Crystal  Space group  Case  experiment  Functional  Calculated E_gap [eV]
LiSr₃CaGaAs₄  Cm, No. 8  -  -  DFT-PBE  0.2
Hf2P2S  P-3m1  (10-11) surface, 6.2 Å film  -  HSE06@PBE  1.0
Hg2GeSe4  C2  -  Hg2GeSe4 (I-4): band gap 1.17 eV (powder, UV-vis diffuse reflectance)  PBE0  2.0
SnSi2O6  C2/c  -  -  HSE06@PBE  4.8
TiIrO₄  Cmmm, No. 65  (100)-oriented surface, 9.6 Å thick layer  -  DFT-r2SCAN  0.0
InGaS₂  R3m, No. 160  -  -  PBE+D3(BJ)  0.9
hexagonal close-packed lutecium  -  (10-10)-oriented surface, 15.2 Å thick layer  bulk Lu (P63/mmc): band gap 0 eV (a metal, no gap)  DFT-PBE  0.0
H-LaBO3  P21/m  (010) surface, 10.3 Å film  -  HSE06@PBE  6.4
scheelite-type NaO₄I  I4₁/a, No. 88  -  -  PBE0@PBE  4.9
cubic boron monoarsenide  -  (110)-oriented surface, 6.8 Å thick layer  BAs (cubic, F-43m): band gap 2.1 eV (single crystal, (110) face, approximate, interior of cleaved surface, p-type, possible tip-induced band bending, scanning tunnelling spectroscopy)  PBE0@PBE  1.8
Sr₄TeSe₃  Pm-3m, No. 221  -  -  PBE0@PBE  3.6
CdZn₃O₄  P3m1, No. 156  (11-20)-oriented surface, 6.6 Å thick layer  CdZn3O4 (alloy, P63mc): band gap 2.46 eV (film, near-band-edge luminescence)  HSEsol  2.6
Hf₃TiS₈  P2/m, No. 10  2D sheet, 2-layer slab  -  DFT-HSE06  1.6
Al2Ga3P5  I-4m2  -  -  DFT-PBEsol  1.4
YGaAl₂N₄  C2/m, No. 12  -  -  DFT-HSE06  3.0
SnSiO₄  Cmmm, No. 65  -  -  HSE06@PBE  3.7